First-principles data

formula, space group, functional, average volume per atom [Å³/atom], measured
cubic sodium lithium aluminum fluoride Na2LiAlF6, Fm-3m, r²SCAN+rVV10, 10.4, Na2LiAlF6 (P21/c): volume 10.65 Å³/atom (diffraction)